HSE06 gives the bismuth chromium protactinium oxide Bi$_2$CrPaO$_6$ (space group P1) a max abs(m) in Cr atomic spheres of 2.67 μ_B. r²SCAN gives Hf$_2$TiCo$_2$Pd$_2$As$_4$ (space group Pm) a saturation magnetisation μ_0M_s of 0.091 T and a spin polarization at the Fermi level of -65 %. r²SCAN predicts that intermetallic Cu$_5$Ga$_4$ (space group P$\bar{1}$) has a Re ε$_r$ at 633 nm wavelength of -19 and an Im(ε) at 633 nm of 16. r2SCAN+rVV10 predicts that the 119Sn nuclear gamma resonance (NGR) spectrum of RbSnCl$_2$F (space group P2$_1$/m) has a Sn Mössbauer shift δ (w.r.t. CaSnO$_3$ or SnO$_2$) of 3.67 mm/s, a Sn quadrupole splitting of 1.61 mm/s, a principal component of the electric field gradient at the tin site of -19.3 ×10²¹ V/m² and an asymmetry parameter of the electric field gradient at Sn of 0.18. r2SCAN+U predicts that CsCoPuCl6 (space group C2) has an absolute difference between majority- and minority-spin VBM energies of 1.44 eV and an opposite-spin conduction band edge above the CBM of 1.69 eV. r²SCAN predicts that the thallium cobalt plutonium sulfide TlCoPuS$_3$ (space group P2$_1$/m) has a magnetization M of 0.00 Bohr magnetons per atom. r²SCAN predicts that the yttrium tantalum germanide YTaGe (space group I4/mmm) has a g(E$_F$) of 0.54 per eV per atom. r²SCAN predicts that HoAu2In (space group Fm-3m) has a spectral reflectance R(λ) at 450 nm of 54 %, a spectral reflectance R(λ) at 550 nm of 77 %, a spectral reflectance R(λ) at 633 nm of 81 % and a spectral reflectance R(λ) at 650 nm of 82 %. r²SCAN gives intermetallic MnPdPtGa (space group I$\bar{4}$m2) a Mn 3d orbital occupancy per atom of 5.5, a centre of gravity of the occupied Mn 3d states with respect to the Fermi energy of -3.44 eV, a Pd 4d orbital occupancy per atom of 9.3, a centre of gravity of the occupied Pd 4d states with respect to the Fermi energy of -3.65 eV, a Pt 5d orbital occupancy per atom of 9.1 and a centre of gravity of the occupied Pt 5d states with respect to the Fermi energy of -3.92 eV. r²SCAN gives zinc cyanamide (space group I$\bar{4}$2d) a r2SCAN gap without SOC of 3.86 eV. Measurements on it find a band gap of 4.32 eV (indirect gap). r²SCAN gives Mn3GeN (space group I4/mcm) an imaginary part of the dielectric constant due to interband transitions at 3 eV of 14 and an imaginary part of the dielectric constant due to interband transitions at 5 eV of 7.5. r2SCAN+rVV10 gives the mercury indium aluminum chloride Hg$_2$InAlCl$_4$ (space group Cm) a hole mass 2° off the a-axis of 0.081 m_e, a hole eff. mass (b direction) of 0.27 m_e and a hole eff. mass (2° from ab-plane normal) of 5.9 m_e.